- spinel ZnCr₂S₄: rev-vdW-DF2 unit cell dimension a 9.952 Å [experiment: a = 9.94 Å (H1_1 (spinel type), diffraction)]
- Cs3Bi2I6Cl3 [P-3m1]: r2SCAN unit cell dimension a 8.340 Å, c 10.106 Å [experiment: a = 8.244, c = 10.034 Å (trigonal layered <111> halide perovskite, 300 K, synchrotron powder XRD refinement)]
- Ba₄B₁₁O₂₀F [Cmc2₁, No. 36]: r2SCAN+rVV10 computed Eg 5.54 eV
- InTe [Fm-3m, No. 225]: r2SCAN (remark: the same as its TO mode, since it is a metal in this method) zone-center LO phonon frequency 81.9 cm^-1
- calcite-type FeBO₃ [R-3c, No. 167]: PBEsol computed Eg 0.68 eV
- CeB₆ [Pm-3m, No. 221]: rev-vdW-DF2 second-order elastic constant C33 489 GPa, second-order elastic constant C44 78.0 GPa, second-order elastic constant C66 78.0 GPa [experiment: C44 = 81 GPa (experiment of Lüthi et al. 1984)]
- wurtzite InN [P6₃mc, No. 186]: r2SCANh second-order elastic constant C33 236 GPa, second-order elastic constant C44 53.7 GPa, second-order elastic constant C66 59.7 GPa [experiment: InN (P63mc): C33 = 265 GPa (film, grazing-incidence inelastic x-ray scattering), C44 = 55 GPa (film, grazing-incidence inelastic x-ray scattering), C66 = 58 GPa (film, grazing-incidence inelastic x-ray scattering)]
- Na₂Ti₃O₇ [P2₁/m, No. 11]: revTPSS formation energy from the elements -2.79 eV/atom [experiment: formation enthalpy = -3.072 eV/atom (298 K)]